[PET-MAD-S 1.6 (machine-learned potential)] orthorhombic SrCaMgPBi (#36): Voigt–Reuss–Hill shear modulus = 23.88 GPa, VRH-averaged elastic modulus E = 58.98 GPa, highest Γ-point phonon frequency of the simulation cell = 299.6 cm⁻¹, Poisson's ratio from the Hill-averaged bulk and shear moduli = 0.235, longitudinal sound speed in the polycrystalline material = 3.941 km/s, polycrystalline transverse sound velocity = 2.320 km/s
[GFN1-xTB (tight binding)] tetragonal InGaAl2P4 (#111), ε_[001] = +2.4%, uniaxial: energy relative to the unstrained structure = 2.471 meV/atom, σ (uniaxial, tension positive) = 1.499 GPa
[PBEsol+DMFT] Sc3RhGa2 (P4/mmm): theoretical VBM–CBM gap = 0.00 eV
[DFT (r2SCAN)] tetragonal HfV3P2 (#107), (110) in-plane biaxial strain of -0.75%: volume = 13.8 A^3/atom
[DFT (PBEsol)] monoclinic KAgO2 (#15): lowest ω_opt(Γ) (< 0 if imaginary) = 95.04 cm⁻¹, average ε∞ = 3.843, long-wavelength index of refraction (isotropic average) = 1.960
[PET-OMat-S (machine-learned potential)] orthorhombic Ba2TaVN6 (#38): highest Γ-point phonon frequency of the simulation cell = 1164 cm⁻¹
[HISS] tetragonal Ti2FeCoAl8 (#139): theoretical VBM–CBM gap = 0.00 eV
[EAM (force field)] TaPt8 (I4/mmm), -1.6% uniaxial strain along [100]: volume = 15.3 A^3/atom
[PET-OMat-S (machine-learned potential)] tetragonal Ni6SiSb (#123) (remark: without LO-TO splitting): top zone-centre optical mode = 310 cm⁻¹
[optB88-vdW] orthorhombic SnGe4Si (#44), pressure: 3 GPa: lowest ω_opt(Γ) (< 0 if imaginary) = 56.20 cm⁻¹
[DFT (PBEsol)] Y6Si3TeS2 (C2/m): bulk modulus B0 = 79 GPa
[r²SCAN+SOC] rhombohedral In2SiS (#166): volume = 21.8 A^3/atom
[PBE0] orthorhombic ordered Al0.5In0.5P (#31): theoretical minimum vertical band gap = 2.956 eV; vs lab value: Al0.5In0.5P (zincblende random alloy, F-43m): smallest direct gap 2.6 eV (film, low-temperature optical absorption)
[hybrid DFT (HSE06)] cubic Sr3InO (#221), (001) in-plane biaxial strain of +1%: theoretical VBM–CBM gap = 0.00 eV
[OFR2] orthorhombic ordered Sn0.5Si0.5O2 (#65), (010) in-plane biaxial strain of +2%: volume = 10.3 A^3/atom
[GW (G0W0@HSE06)] tetragonal AgMn2GaSe4 (#121), using the AgCd2GaSe4 cell parameters: theoretical VBM–CBM gap = 1.79 eV